Computed values

With DFT-LDA, we obtain for rhombohedral copper chromium disulfide [R3m, No. 160] a theoretical band gap of 0.2 eV. In the lab, CuCrS2 (R3m) shows a band gap of 0.83 eV (nanostructure, UV-vis-NIR absorption).

With GGA-PBE, we obtain for orthorhombic HfZrNbN₃ (hafnium zirconium niobium nitride) [Imm2, No. 44] an a of 3.195 angstrom, a b of 4.497 angstrom, a c of 9.639 angstrom, a density of 9.703 g/cc, an average distance from each atom to its closest neighbor of 2.232 angstrom and a shortest nearest-neighbor distance of 2.205 angstrom.